| Crystal | Space group | Case | Theory | Computed E_gap [eV] | experiment |
|---|---|---|---|---|---|
| SnHf2GeO8 | #71 | biaxial ε_∥ = -2.4%, (001) plane | hybrid DFT (HSE06) | 3.9 | - |
| GaP | R-3m | - | DFT-PBEsol | 0.7 | GaP (zincblende, F-43m): band gap = 2.25 eV (indirect) |
| LiK3O2 | #224 | at 8 gigapascals | hybrid DFT (HSE06) | 3.5 | - |
| caesium oxide | #166 | ε_[1-100] = -1.5%, uniaxial | DFT-PBEsol | 0.5 | unstrained Cs2O (R-3m): band gap = 1.65 eV (powder, 4.2 K, optical absorption) |